Computed values

Within SevenNet-0 (machine-learned potential), AlAuAsI in R3m, no. 160 (remark: without LO-TO splitting) is found to have a top optical phonon of 303 cm-1. Within MACE-MPA-0 (machine-learned potential), ZnCdSSe in P3m1, no. 156 (lattice parameters set to HgZnSSe values) (remark: without LO-TO splitting) is found to have a top optical phonon of 252 cm-1. SnHfO4 in Cmmm, no. 65 (+1% [001] uniaxial strain) was studied in PET-OMat-S (machine-learned potential) (remark: without LO-TO splitting), where its top optical phonon equals 734 cm-1. Al2Ga2SbAs3 in R3m, no. 160 was studied in GGA-PBE (remark: without LO-TO splitting), where its top optical phonon equals 352 cm-1. Within PET-OMAD-S+D3(BJ) (machine-learned potential), ordered AlTe0.5Se0.5 in R3m, no. 160 (remark: without LO-TO splitting) is found to have a top optical phonon of 440 cm-1. AlGaYN3 in P3m1, no. 156 was studied in GGA-PBEsol (remark: without LO-TO splitting), where its top optical phonon equals 751 cm-1. Within PET-OMat-S (machine-learned potential), ZnO in F-43m (remark: without LO-TO splitting) is found to have a top optical phonon of 361 cm-1. In experiments on ZnO (P63mc), the highest zone-centre phonon is 551.7 cm⁻¹ (single crystal, 10 K, inelastic neutron scattering). ordered ZnS0.5Se0.5 in P-4m2, no. 115 ((110) biaxial strain, ε = +2.4%) was studied in revPBE+D3 (remark: without LO-TO splitting), where its top optical phonon equals 302 cm-1.